1. tetragonal Li<sub>6</sub>CoO<sub>4</sub> (No. 137): LDA+U magnetization M 0.27 μ_B/atom
2. cubic TiRuCoNi (No. 216): DFT-PBEsol magnetization M 0.67 μ_B/atom
3. orthorhombic RbCuVF<sub>5</sub> (No. 74): DFT-r2SCAN magnetization M 0.25 μ_B/atom
4. MoIrCoNi (Pmmm), on the lattice of NbIrCoNi: DFT (LDA) magnetization M 0.00 μ_B/atom
5. trigonal MgCuZn<sub>4</sub>O<sub>6</sub> (No. 156), using the MgCdZn<sub>4</sub>O<sub>6</sub> cell parameters: DFT-PBEsol magnetization M 0.01 μ_B/atom
6. Sr2TiVO6 (P4/mmm), +0.8% biaxial strain in the (100) plane: DFT-PBE magnetization M 0.10 μ_B/atom
7. Na2Co5Si4O14 (P-1): DFT-r2SCAN magnetization M 0.12 μ_B/atom
8. monoclinic TiVO<sub>4</sub> (No. 7), [001]–[010] shear strain: +2.25%: DFT-PBEsol magnetization M 0.17 μ_B/atom
9. GdLuBr6, sheet: DFT (LDA) magnetization M 0.88 μ_B/atom
10. MnFePd3Ni3 (Amm2), +1.5% uniaxial strain along [010]: DFT-PBE magnetization M 1.20 μ_B/atom
11. orthorhombic Na<sub>2</sub>ZnFeF<sub>7</sub> (No. 46): PBE+U magnetization M 0.00 μ_B/atom
12. tetragonal CrFe<sub>2</sub>Co (No. 139): DFT-PBEsol (remark: doubtful) magnetization M 0.35 μ_B/atom
13. trigonal cobalt iodide (No. 164), at 1 gigapascals: rev-vdW-DF2 magnetization M 0.33 μ_B/atom
14. wurtzite manganese mononitride: DFT-PBEsol magnetization M 0.62 μ_B/atom
15. orthorhombic Ni<sub>2</sub>BiVO<sub>6</sub> (No. 63): PBE+U magnetization M 0.00 μ_B/atom
16. monoclinic Mo<sub>3</sub>Fe<sub>3</sub>AlGe (No. 6): SCAN magnetization M 0.86 μ_B/atom
17. CuCr2S2Te2 (Cm): DFT-PBEsol magnetization M 0.74 μ_B/atom
18. tetragonal manganese(II) sulfide (No. 119), biaxial ε<sub>∥</sub> = -1.5%, (001) plane: DFT-PBEsol magnetization M 0.00 μ_B/atom
19. trigonal AlVC<sub>2</sub> (No. 156), -1% uniaxial deformation along [0001]: DFT-PBEsol magnetization M 0.02 μ_B/atom
20. tetragonal Mn<sub>2</sub>Cu<sub>3</sub> (No. 139), ε = +1% along [100], all other strain components zero: DFT-PBEsol magnetization M 1.48 μ_B/atom
21. tetragonal MnCo<sub>6</sub>Pt (No. 123), biaxial ε<sub>∥</sub> = +1.5%, (100) plane: PBE+rVV10L magnetization M 1.44 μ_B/atom
22. La3RuAl2O9 (P4/mmm): DFT-PBE (remark: doubtful) magnetization M 0.02 μ_B/atom
23. cubic Co<sub>2</sub>MnGe (No. 225): DFT-PBE magnetization M 1.25 μ_B/atom; vs experiment: saturation moment per atom = 1.278 μB (saturation magnetisation)
24. orthorhombic MnVO<sub>2</sub>F<sub>2</sub> (No. 40): PBE+U magnetization M 1.00 μ_B/atom